Computed values

With HSE06@PBE, we obtain for BeZn2S2Se (P3m1) (+3% biaxial strain in the (0001) plane) a calculated bandgap energy of 3.07 eV. With PBEsol, we obtain for cubic Ta3Nb intermetallic (No. 225) a calculated bandgap energy of 0.00 eV. Calculations on hexagonal Ti3Sb (titanium antimonide) (No. 194) with HSE03 yield a calculated bandgap energy of 0.00 eV. In experiments on Ti3Sb (phase not stated), the band gap is 0 eV (a metal, no gap). Calculations on cubic KI (potassium iodide) (No. 225) with HSE06 yield a calculated bandgap energy of 5.07 eV. In experiments on it, the band gap is 6.17 eV. With PBE, we obtain for rutile-type MgH2 (uniaxial strain ε = +0.5% along [110]) a calculated bandgap energy of 3.70 eV. With PBEsol, we obtain for β-HGaO2 (Pmn21) a calculated bandgap energy of 3.40 eV. Experimentally, HGaO2 (Pnma) has a band gap of 4.9 eV (nanostructure, UV-vis absorption). Calculations on chalcopyrite AgAlS2 with PBE yield a calculated bandgap energy of 1.84 eV. In the lab, it shows a band gap of 3.13 eV (single crystal, room-temperature gap). Calculations on 3C-SiC (uniaxial strain ε = +2% along [001]) with HSE06@PBE yield a calculated bandgap energy of 2.13 eV. Experiment gives unstrained SiC (β (cubic, 3C), F-43m) a band gap of 2.3 eV. Calculations on zinc-blende BAs ((111)-plane biaxial strain: -2.4%) with PBE yield a calculated bandgap energy of 1.10 eV. As measured, unstrained BAs (F-43m) has a band gap of 1.8 eV (approximate value). Calculations on ZnTe (F-43m) (+3% uniaxial strain along [111]) with HSE06@PBE yield a calculated bandgap energy of 2.00 eV. Experimentally, unstrained ZnTe (F-43m) has a band gap of 2.26 eV (bulk). Calculations on rhombohedral MgGeO2 (No. 166) with TASK yield a calculated bandgap energy of 1.52 eV. Calculations on 3R-LaCuO2 with PBEsol yield a calculated bandgap energy of 2.41 eV.